Calculated properties

monoclinic Y$_{4}$In$_{2}$O$_{9}$ [Cm] | r²SCAN | average distance between Y and its 6 nearest neighbours: 2.306 Å | average distance between In and its 6 nearest neighbours: 2.253 Å
Ga5AlN6 [Pm], neutral O interstitial, 24-atom cell, from the pure elements | r²SCAN | defect formation enthalpy ΔH$_{f}$: 1.57 eV
cubic MgYIr$_{4}$ [F$\bar{4}$3m], Ir$_\text{Mg}^{×}$ center, 24-atom cell | r²SCAN+SOC | average DOS within approximately ±0.4 eV of the Fermi level: 0.879 states/eV per atom
3R β-CuCNS [R3m], Te substituting for Cu, 1 in 8 | HSE06 (remark: doubtful: differences from other cells or methods may come from unequal k-meshes, smearings or other settings) | maximum local spin moment: 0.576 Bohr magnetons
monoclinic Ca$_{5}$Au$_{2}$ [C2/c] | r²SCAN | volume per atom: 31.7 Å3/atom [experiment: volume 31.50 Å³/atom (diffraction)]
trigonal Nb$_{2}$W$_{2}$Mo$_{3}$C$_{7}$ [P3m1], Ag$_\text{Mo}$ center (site 2 of 3), 16.7% Ag | r²SCAN (remark: doubtful: the cells may differ in a second way, such as a distortion that only some of them made, so their differences needn't come from the stated change) | average distance from the dopant site to its 6 nearest neighbors: 2.483 Å
tetragonal Pt$_{2}$Ni$_{4}$Al$_{5}$Ga [I4mm], far pair | WC (remark: doubtful: it includes the strain energy of another functional's geometry) | pair interaction energy (negative = attractive): 0.170 eV
MnAl [Pm-3m], (110) surface, 10.3 Å film | optB86b-vdW | magnetic moment: 1.32 μB per atom
orthorhombic La$_{2}$Zn$_{2}$Al$_{3}$ [Cmcm] | r²SCAN | a: 4.584 Å | b-axis lattice constant: 19.52 Å | c-axis length: 7.182 Å
tetragonal PtNiRu$_{2}$ [P4mm] | MACE-MPA-0 (machine-learned potential) | compression modulus: 229 GPa
trigonal Pt$_{2}$In$_{3}$ [P$\bar{3}$m1], Pd$_\text{Pt}$ center, 1 in 18 | r²SCAN | average DOS within approximately ±0.4 eV of the Fermi level: 0.219 states/eV per atom
trigonal Ag$_{5}$Cu$_{4}$ [P31m], Cd$_\text{Ag}$ center (next to 8 Ag and 4 Cu), 20% Cd | HSE06 | average DOS within approximately ±0.4 eV of the Fermi level: 0.235 states/eV per atom